| compound | space group | functional | remark | result | lab value |
|---|---|---|---|---|---|
| La2(CN2)3 | R-3c | DFT-r2SCAN | - | static k value 8.9 | - |
| bismuth selenide | Fddd | r²SCAN+rVV10 | - | volume 30.7 Å³/atom | Bi2Se3 (R-3m): volume 28.38 Å³/atom (diffraction) |
| SrHgBiSb | I4/mmm | r²SCAN+rVV10 | - | volume 29.8 Å³/atom | - |
| KCo2O4H | P-3m1 | DFT-r2SCAN | - | mass density 4.98 g/cm³; cohesive energy 4.32 eV atom⁻¹ | - |
| Na3SeF | Pm-3m | HSE06+D3 | - | calculated band gap Eg 3.60 eV | - |
| Hf(SCN)2S | C2/m | r²SCAN+rVV10 | - | min. optical phonon freq. 33 cm-1; highest phonon frequency at Γ with the non-analytical term correction 2155 cm-1; summed width of the hyperbolic frequency windows 420 cm-1; lowest polar phonon frequency 46 cm-1 | - |
| Dy3Sc2S6 | C2/m | DFT-r2SCAN | - | volume 21.3 Å³/atom | - |
| RbAg(IO3)4 | C2 | DFT-HSE06 | - | calculated minimum direct band gap 2.46 eV | - |
| Na2Si2O5 | Cc | r²SCAN+rVV10 | - | net magnetization 0.00 Bohr magnetons per atom | - |
| In4GeSiS4 | P3m1 | a calculation of effective masses (r²SCAN on HSE06's structure, without spin-orbit coupling) | - | ⟨mh*⟩ 0.57 m_0; conduction-band density of states effective mass 0.24 m_0; electron effective mass in the lightest direction 0.23 m_0; maximum directional electron effective mass 0.32 m_0; energy of the next band above the CBM at the same k-point, relative to the CBM 0.42 eV; hole density-of-states effective mass 1.36 m_0 | - |
| SrZnSbF | P4/nmm | self-consistent phonons (a learned potential corrected by r²SCAN, on DFT's structure as the potential relaxed it when warm) | - | σ^A (300 K, SCPH, r²SCAN-corrected ML potential) 0.31 | - |
| strontium metaniobate | P-31m | DFT-r2SCAN | - | heat of formation -3.10 eV atom⁻¹ | - |
| Zn3AlSbTe3 | R3m | r²SCAN+rVV10 | - | net magnetization 0.00 Bohr magnetons per atom | - |
| Co2NiSi6 | P-3m1 | DFT-PBEsol | - | intrinsic resistivity at 300 K 8.3 μΩ·cm | - |
| Mo2CF2 | P-3m1 | an independent-particle absorption spectrum (r²SCAN, shifted to HSE06's gap) | by direct transitions alone, 0.09 eV above the indirect gap | absorption onset (α = 1 μm⁻¹) 0.91 eV | - |
| K2SeBr2Cl4 | I4/m | DFT-HSE06 | - | calculated minimum direct band gap 3.19 eV | - |
| ScAlN2 | R3m | r²SCAN+rVV10 | - | heat of formation -1.65 eV atom⁻¹ | - |
| nickel chromate | Cmmm | DFT-r2SCAN | - | volume 9.0 Å³/atom | NiCrO4 (Cmcm): volume 11.51 Å³/atom (diffraction) |
| NaCu2O3 | Cmmm | DFT-r2SCAN | - | volume 11.7 Å³/atom | - |
| HgNiS2 | P21/c | r²SCAN+rVV10 | - | volume 18.4 Å³/atom | - |
| Pb3GeO5 | P21 | DFT-r2SCAN | - | net magnetization 0.00 Bohr magnetons per atom | - |
| K2(ClF4)(HF2) | P-1 | DFT-HSE06 | - | calculated band gap Eg 6.06 eV | - |
| RuSn2 | Fm-3m | anisotropic Eliashberg theory in PBEsol | - | superconducting critical temperature Tc (anisotropic Migdal–Eliashberg) 8.2 K | - |
| Lu2BN2 | Cmcm | DFT-r2SCAN | - | minimum principal-axis plasma energy ħω_p,min 0.83 eV; fraction of incident solar radiation absorbed by a flat surface 66 %; plasmonic figure of merit −ε′/ε″ at 633 nm 0.00; optical reflectance for 633 nm light 22 %; visible light transmission (VLT) at 10 nm film thickness 62 % | - |